At the DFT (PBEsol) level, a neutral vacancy on the oxygen sublattice (VO) (site 5 of 6) in MgZn2O3 (P3m1) (supercell of 36 atoms) shows a theoretical widest gap near the Fermi level of 1.302 eV and a theoretical gap between filled and empty levels of 1.302 eV. When MgZn2O3 (alloy, P63mc) is measured, the band gap is 3.99 eV (film, optical transmission).
At the DFT-LDA level, ordered Al0.5Ga0.5Sb (P-4m2) shows a volume of 28.0 Å³/atom.
According to DFT (PBE), In3NPAs (Cm) has an elastic Debye temperature of 279.4 K.
According to DFT (PBEsol), the (100) surface of Co2Pd (Immm) (5.2 Å film) has a mean distance to the nearest neighbour of 2.382 Å, a distance between the film's outermost nuclei of 3.989 Å and a shortest distance between two atoms of 2.326 Å.
At the MACE-MPA-0 (machine-learned potential) level, Co5ZnO8 (F-43m) shows a Poisson's ratio (Hill average) of 0.328, a longitudinal speed of sound in a polycrystal of 6.347 km/s, a transverse speed of sound in a polycrystal of 3.209 km/s and an elastic Debye temperature of 496.9 K.
According to rev-vdW-DF2, phosphorus on the selenium site (PSe) (site 2 of 3) in TiSn2Se6 (P-3m1) (16.7% P-doped) has a theoretical gap between filled and empty levels of 0.000 eV.
According to r2SCAN meta-GGA, the (11-20) surface of dimolybdenum nitride (R-3m) (4.4 Å slab) has a density of states within about 0.2 eV of the Fermi level of 0.706 states/eV per atom.
At the DFT (PBEsol) level, the (311) surface of cubic SrF2 (Fm-3m) (10.6 Å film) (remark: doubtful: it includes the strain energy of another functional's geometry) shows a surface energy of 0.83 J/m2. When SrF2 (fluorite, Fm-3m) is measured, the surface energy is 0.42 J/m² (controlled cleavage).